PBEsol predicts that LuMnHg2 (No. 123) ((100) plane strained biaxially by -1%) has a density of states within about 0.4 eV of the Fermi energy of 0.673 states/eV per atom, a maximum spin magnetic moment on a single atom of 3.747 μB, a strain energy of 1.393 meV atom⁻¹ and an average in-plane stress (tensile positive) of -0.979 GPa.
r2SCAN predicts that AlNO4 (No. 152) (under +3% shear between [0001] and [1-100]) has a mean nearest-neighbour (NN) spacing of 1.437 Å, a shortest center-to-vertex distance in the O coordination polyhedron of 1.365 Å and a maximum distance from O to its first-shell neighbors of 1.376 Å.
PBE gives wurtzite InN ((0001) plane strained biaxially by +3%) an atomic volume of 16.6 Å³ per atom. In experiments on unstrained InN (P63mc), the volume is 15.39 Å³/atom (diffraction).
PBE+U gives Ag5BiMnO6 (No. 163) an a-axis lattice constant of 5.907 Å and a c-axis length of 12.46 Å.
AM05 predicts that HfNbGe2O8 (No. 82) (remark: doubtful: it includes the strain energy of another functional's geometry) has a heat of formation of -2.30 eV per atom.
MACE-MPA-0 (machine-learned potential) gives Ti2NbCN2 (No. 164) a heat of formation of -1.28 eV per atom.
PET-OMAD-S (machine-learned potential) gives Nb3Ir (No. 223) ((001) plane strained biaxially by +1.2%) an atomic volume of 17.0 Å³ per atom. In experiments on unstrained Nb3Ir (Pm-3n), the volume is 16.92 Å³/atom (diffraction).
r2SCAN+D3(BJ) gives Ba2N (No. 166) a c-axis length of 22.67 Å, a density of 4.611 g/cm³ and a mean nearest-neighbour (NN) spacing of 2.741 Å. Experiment gives it a = 4.029, c = 22.425 Å (293 K, diffraction).